[HSE06+D3] C6H2Cl2O4 (No. 14), +1% (001) biaxial strain: lattice constant a = 7.705 Å, length of lattice vector b = 5.500 Å, c-axis lattice parameter = 10.38 Å, crystallographic density D_x = 1.942 g cm⁻³, mean distance to the closest neighbouring atom = 1.255 Å, minimum distance from C to its nearest neighbors = 1.225 Å; vs observed: C6H2Cl2O4 (P21/c): a = 7.534 Å (single crystal, 100 K, single-crystal X-ray diffraction, on the paper's own axes)
[r²SCAN] Mo2Ta2CN3 (No. 156), uniaxial strain ∥ [0001]: -1%: lattice constant a = 2.917 Å, c-axis lattice parameter = 11.42 Å, crystallographic density D_x = 11.99 g cm⁻³, mean distance to the closest neighbouring atom = 2.191 Å, minimum distance from C to its nearest neighbors = 2.173 Å, distance from carbon to the furthest atom in its first coordination sphere = 2.229 Å